Formula & Space group & Case & experiment & Theory & Remark & Result \\
\hline
Sn7Si5 & C2 & - & - & PET-MAD-S 1.6 (machine-learned potential) & - & Voigt–Reuss–Hill shear modulus 29.57 GPa; E_VRH 75.05 GPa; ν_VRH 0.269; empirically estimated Vickers hardness 4.465 GPa; longitudinal acoustic velocity (polycrystalline average) 4.445 km/s; shear sound speed (polycrystalline) 2.498 km/s \\
orthorhombic PtNiGeSi & #31 & - & - & PET-OMat-S (machine-learned potential) & - & Voigt–Reuss–Hill shear modulus 51.95 GPa; E_VRH 139.6 GPa \\
zinc-blende Si₀.₅Ge₀.₅ & - & P = 4 GPa & - & PBEsol & - & Voigt–Reuss–Hill shear modulus 58.10 GPa; E_VRH 145.8 GPa; elastic stiffness c11 155.9 GPa; elastic stiffness c12 71.03 GPa; elastic stiffness c44 71.70 GPa \\
cubic HfSiO₄ & #216 & - & HfSiO4 (I41/amd): Young's modulus 297 GPa (powder, nanoindentation) & PBE & - & Voigt–Reuss–Hill shear modulus 22.02 GPa; E_VRH 61.83 GPa; elastic stiffness c11 127.0 GPa; elastic stiffness c12 97.57 GPa; elastic stiffness c44 28.86 GPa \\
MoCoAl2 & P4/mmm & - & - & MACE-MPA-0 (machine-learned potential) & - & Voigt–Reuss–Hill shear modulus 67.73 GPa; E_VRH 179.6 GPa; elastic stiffness c11 254.4 GPa; elastic stiffness c12 133.8 GPa; elastic stiffness c13 143.4 GPa; elastic stiffness c33 202.4 GPa \\
wurtzite InN & - & - & C12 104 GPa (wurtzite, 300 K); InN (P63mc): C11 225 GPa (film, grazing-incidence inelastic x-ray scattering), C13 108 GPa (film, grazing-incidence inelastic x-ray scattering), C33 265 GPa (film, grazing-incidence inelastic x-ray scattering) & AM05 & doubtful & Voigt–Reuss–Hill shear modulus 54.58 GPa; E_VRH 144.0 GPa; elastic stiffness c11 212.9 GPa; elastic stiffness c12 103.5 GPa; elastic stiffness c13 85.14 GPa; elastic stiffness c33 219.8 GPa \\
trigonal ordered InP₀.₂₅As₀.₇₅ & #156 & - & - & PBE & doubtful & Voigt–Reuss–Hill shear modulus 23.72 GPa; E_VRH 61.68 GPa; elastic stiffness c11 83.83 GPa; elastic stiffness c12 41.76 GPa; elastic stiffness c13 26.99 GPa; elastic stiffness c33 103.8 GPa \\
trigonal Te & #152 & - & shear modulus 15.4 GPa, Young's modulus 41.3 GPa, C11 32.57 GPa (trigonal, single crystal, 298 K), C12 9 GPa (single crystal, 293 K, ultrasonic), C13 26 GPa, C33 70.8 GPa (trigonal, single crystal, 298 K) & PET-OMat-S (machine-learned potential) & - & Voigt–Reuss–Hill shear modulus 11.33 GPa; E_VRH 29.48 GPa; elastic stiffness c11 31.87 GPa; elastic stiffness c12 15.99 GPa; elastic stiffness c13 21.41 GPa; elastic stiffness c33 49.42 GPa \\
rhombohedral ordered AlP₀.₂As₀.₈ & #160 & - & - & PET-OMat-S (machine-learned potential) & - & Voigt–Reuss–Hill shear modulus 40.98 GPa; E_VRH 102.9 GPa; elastic stiffness c11 131.8 GPa; elastic stiffness c12 43.26 GPa; elastic stiffness c13 34.58 GPa; elastic stiffness c33 141.6 GPa \\
tetragonal TaNb₂C₃ & #139 & - & - & SevenNet-l3i5 (machine-learned potential) & - & Voigt–Reuss–Hill shear modulus 163.1 GPa; E_VRH 415.5 GPa; elastic stiffness c11 513.8 GPa; elastic stiffness c12 274.5 GPa; elastic stiffness c13 133.1 GPa; elastic stiffness c33 649.9 GPa \\
SrPbTi2O6 & Pmm2 & - & - & MACE-MPA-0 (machine-learned potential) & - & Voigt–Reuss–Hill shear modulus 50.01 GPa; E_VRH 124.2 GPa; ν_VRH 0.241; longitudinal acoustic velocity (polycrystalline average) 4.831 km/s; shear sound speed (polycrystalline) 2.821 km/s; Debye temperature from elastic constants 397.6 K \\
rhombohedral Al₄Ga₃As₇ & #160 & - & - & MACE-MPA-0 (machine-learned potential) & - & Voigt–Reuss–Hill shear modulus 34.51 GPa; E_VRH 89.95 GPa; elastic stiffness c11 131.8 GPa; elastic stiffness c12 53.76 GPa; elastic stiffness c13 43.99 GPa; elastic stiffness c33 138.6 GPa \\
cubic Lu₃ZrP₄ & #221 & - & - & PET-OMAD-S (machine-learned potential) & - & Voigt–Reuss–Hill shear modulus 46.52 GPa; E_VRH 118.6 GPa; elastic stiffness c11 217.7 GPa; elastic stiffness c12 22.79 GPa; elastic stiffness c44 26.93 GPa; ν_VRH 0.275 \\
orthorhombic WMoIr₂Co₄ & #38 & - & - & PET-OMat-S (machine-learned potential) & - & Voigt–Reuss–Hill shear modulus 140.9 GPa; E_VRH 359.5 GPa; ν_VRH 0.276; longitudinal acoustic velocity (polycrystalline average) 5.579 km/s; shear sound speed (polycrystalline) 3.104 km/s; Debye temperature from elastic constants 440.2 K \\
hexagonal K₃As & #194 & - & - & PBEsol & - & Voigt–Reuss–Hill shear modulus 6.88 GPa; E_VRH 17.77 GPa; elastic stiffness c11 25.39 GPa; elastic stiffness c12 13.23 GPa; elastic stiffness c13 4.69 GPa; elastic stiffness c33 32.30 GPa \\
rhombohedral ordered Sn₀.₃Ge₀.₆Si₀.₁ & #160 & - & - & GFN1-xTB (tight binding) & - & Voigt–Reuss–Hill shear modulus 24.26 GPa; E_VRH 64.81 GPa; elastic stiffness c11 96.90 GPa; elastic stiffness c12 51.81 GPa; elastic stiffness c13 45.27 GPa; elastic stiffness c33 113.7 GPa \\
tetragonal Fe₂Co₆NiSi₃ & #139 & - & - & MACE-MPA-0 (machine-learned potential) & - & Voigt–Reuss–Hill shear modulus 72.39 GPa; E_VRH 196.8 GPa; elastic stiffness c11 387.0 GPa; elastic stiffness c12 96.84 GPa; elastic stiffness c13 215.8 GPa; elastic stiffness c33 266.5 GPa \\
orthorhombic SnSi₂Ge₃ & #44 & - & - & optB88-vdW & - & Voigt–Reuss–Hill shear modulus 44.84 GPa; E_VRH 107.6 GPa; ν_VRH 0.200; empirically estimated Vickers hardness 6.770 GPa; longitudinal acoustic velocity (polycrystalline average) 5.190 km/s; shear sound speed (polycrystalline) 3.177 km/s \\
cubic VFeSb & #216 & - & - & PET-OMat-S (machine-learned potential) & - & Voigt–Reuss–Hill shear modulus 61.01 GPa; E_VRH 161.2 GPa; elastic stiffness c11 280.8 GPa; elastic stiffness c12 84.92 GPa; elastic stiffness c44 44.02 GPa; ν_VRH 0.321 \\
trigonal CdHgZnTe₃ & #156 & - & - & PET-OMat-S+D3(BJ) (machine-learned potential) & - & Voigt–Reuss–Hill shear modulus 14.11 GPa; E_VRH 38.00 GPa; elastic stiffness c11 59.74 GPa; elastic stiffness c12 33.78 GPa; elastic stiffness c13 27.36 GPa; elastic stiffness c33 74.94 GPa \\
monoclinic B₆N₅P & #8 & - & - & MACE-MPA-0 (machine-learned potential) & - & Voigt–Reuss–Hill shear modulus 185.2 GPa; E_VRH 460.0 GPa; ν_VRH 0.242; empirically estimated Vickers hardness 27.97 GPa; longitudinal acoustic velocity (polycrystalline average) 12.82 km/s; shear sound speed (polycrystalline) 7.485 km/s \\
YSc2Al2N5 & R-3m & - & - & PET-OMat-S (machine-learned potential) & - & Voigt–Reuss–Hill shear modulus 117.8 GPa; E_VRH 294.1 GPa; elastic stiffness c11 373.8 GPa; elastic stiffness c12 122.8 GPa; elastic stiffness c13 83.07 GPa; elastic stiffness c33 426.5 GPa \\
cinnabar-type CdTe & - & - & CdTe (F-43m): shear modulus 14.2 GPa; CdTe (zincblende, F-43m): Young's modulus 37 GPa & LDA+SOC & - & Voigt–Reuss–Hill shear modulus 18.33 GPa; E_VRH 49.02 GPa; elastic stiffness c11 69.69 GPa; elastic stiffness c12 33.22 GPa; elastic stiffness c13 42.81 GPa; elastic stiffness c33 77.38 GPa \\
rock-salt ZrS & #225 & - & - & PET-OMAD-S (machine-learned potential) & - & Voigt–Reuss–Hill shear modulus 45.91 GPa; E_VRH 123.8 GPa; elastic stiffness c11 319.9 GPa; elastic stiffness c12 43.27 GPa; elastic stiffness c44 17.06 GPa; ν_VRH 0.348 \\
tetragonal Ba₂CaWO₆ & #87 & - & - & vdW-DF-C09 & - & Voigt–Reuss–Hill shear modulus 51.34 GPa; E_VRH 135.3 GPa; elastic stiffness c11 207.9 GPa; elastic stiffness c12 82.72 GPa; elastic stiffness c13 73.31 GPa \\
trigonal Ga₂CS & #156 & - & - & PET-OMAD-S (machine-learned potential) & - & Voigt–Reuss–Hill shear modulus 55.87 GPa; E_VRH 138.7 GPa; elastic stiffness c11 209.8 GPa; elastic stiffness c12 62.30 GPa; elastic stiffness c13 30.29 GPa; elastic stiffness c33 156.0 GPa \\
In2TeSe & R3m & - & - & PBE+D3(BJ) & - & Voigt–Reuss–Hill shear modulus 13.36 GPa; E_VRH 34.06 GPa; elastic stiffness c11 54.54 GPa; elastic stiffness c12 16.25 GPa; elastic stiffness c13 15.02 GPa; elastic stiffness c33 32.54 GPa \\
cubic CSiO₄ & #216 & - & - & PBEsol & - & Voigt–Reuss–Hill shear modulus 70.81 GPa; E_VRH 188.3 GPa; elastic stiffness c11 240.2 GPa; elastic stiffness c12 156.5 GPa; elastic stiffness c44 100.7 GPa \\
rhombohedral SnPbSSe & #160 & - & - & LDA & - & Voigt–Reuss–Hill shear modulus 36.14 GPa; E_VRH 90.65 GPa; elastic stiffness c11 107.4 GPa; elastic stiffness c12 30.78 GPa; elastic stiffness c13 46.69 GPa; elastic stiffness c33 89.78 GPa \\
trigonal NbTa₅C₆ & #164 & - & - & PET-OMAD-S (machine-learned potential) & - & Voigt–Reuss–Hill shear modulus 152.4 GPa; E_VRH 391.2 GPa; elastic stiffness c11 495.8 GPa; elastic stiffness c12 179.7 GPa; elastic stiffness c13 229.2 GPa; elastic stiffness c33 439.6 GPa \\
tetragonal NaCuS & #129 & - & - & PET-OMat-S (machine-learned potential) & - & Voigt–Reuss–Hill shear modulus 25.92 GPa; E_VRH 66.26 GPa; elastic stiffness c11 96.83 GPa; elastic stiffness c12 24.33 GPa; elastic stiffness c13 32.70 GPa; elastic stiffness c33 75.89 GPa \\
rhombohedral Hf₇NbC₄ & #160 & - & - & SevenNet-l3i5 (machine-learned potential) & - & Voigt–Reuss–Hill shear modulus 53.75 GPa; E_VRH 142.6 GPa; elastic stiffness c11 218.6 GPa; elastic stiffness c12 103.7 GPa; elastic stiffness c13 93.39 GPa; elastic stiffness c33 216.9 GPa \\